Computed values

[HSE06 hybrid DFT] SrCaZnBi2 [Cmc21] (remark: without spin-orbit coupling): computed band gap = 0.40 eV
[r2SCAN meta-GGA] Ta₅CN₄ [#187], (202̄3) facet: surface energy = 3.00 J/m²
[r2SCAN meta-GGA] ScTi₅N₃ [#12], (001) facet: work function = 3.71 eV
[r2SCAN meta-GGA] Ba3LaPd4 [P21/m]: shear modulus = 15 GPa, Young's modulus = 39 GPa
[r2SCAN meta-GGA] Zn₆In₂AlAs₃Se₆ [#44]: energy of formation = -0.69 eV per atom
[DD-RSH-CAM with spin-orbit coupling] HgCd₂Se₂S [#36]: computed band gap = 1.50 eV
[r2SCAN+rVV10] Cs₃C₁₄ [#164], (0001) facet, another cut: work function = 2.20 eV
[r2SCAN meta-GGA] Bi₃SbO₈ [#2], (110) facet (remark: may be polar): surface energy = 1.09 J/m²
[r2SCAN meta-GGA] α-lithium aluminate [#166]: volume = 8.0 Å³ per atom [experimental value: LiAlO2 (P41212): volume = 10.52 Å³/atom (diffraction)]
[r2SCAN meta-GGA] YAuGe [P63mc], (20-23) surface: surface energy = 1.30 J/m²
[r2SCAN meta-GGA] CaCu₂Sn [#225], (110) facet: surface energy = 0.78 J/m²
[r2SCAN meta-GGA] Lu₂Zr₁₁C₁₂ [#2]: shear modulus = 150 GPa, Young's modulus = 359 GPa
[r2SCANh] Cu₂ZnSiTe₂S₂ [#5]: energy of formation = -0.46 eV per atom
[r2SCAN meta-GGA] CaGd3Tb4N8 [Cmmm]: bulk modulus = 156 GPa
[r2SCAN meta-GGA] RuAl6 [Cmcm]: volume = 15.5 Å³ per atom
[r2SCAN meta-GGA] Zr₂NbGe₂ [#65]: volume = 18.7 Å³ per atom
[HSE06 hybrid DFT] AsTeSe [#12]: computed least direct gap = 0.65 eV
[r2SCAN+rVV10] Ra₉Hg₂Se₉ [#63]: density = 6.87 g/cm³, energy above competing phases = 20 meV/atom, cohesive energy = 4.05 eV/atom
[HSE06 hybrid DFT] Mg₂BeAsBrCl₂ [#164]: computed band gap = 2.02 eV
[r2SCAN meta-GGA] Ta₃Al₂C [#213]: net moment = 0.00 μB per atom
[r2SCAN meta-GGA] ZrIr₂Zn [#225]: bulk modulus = 221 GPa
[DFT (PBEsol)] Cs2Zr9Ru12Al5Bi2 [P-4m2]: volume = 19.6 Å³ per atom
[r2SCAN meta-GGA] Zr6Hg6C5 [P-3m1]: energy of formation = -0.64 eV per atom
[optB86b-vdW] Ga₃IO₈ [#65]: volume = 10.6 Å³ per atom
[G0W0 with spin-orbit coupling] CdGeI4 [P-3m1]: computed band gap = 2.86 eV
[r2SCAN meta-GGA] LiAgZn₄Al₂O₈ [#4], (101) facet: surface energy = 1.04 J/m²
[the study of adsorption in HSE06+D4 (starting from r2SCAN's structures)] GaAlO₃ [#14], (101̄) facet, slab: large: adsorption energy of OH by HSE06+D4 = 1.33 eV
[r2SCAN+rVV10] CdBe₃Se₄ [#4], (201̄) facet: surface energy = 0.57 J/m²
[r2SCAN meta-GGA] VMnCo₃Si [#160]: net moment = 1.02 μB per atom
[r2SCAN meta-GGA] B2 TiRu [#221], (310) facet: work function = 3.67 eV
[DD-r2SCANH with spin-orbit coupling] Sr2ZnO2Se [R3m]: excess of the least direct gap over the band gap by DD-r2SCANH = 0.00 eV
[r2SCAN meta-GGA] Mo₅Al₁₃ [#12]: bulk modulus = 154 GPa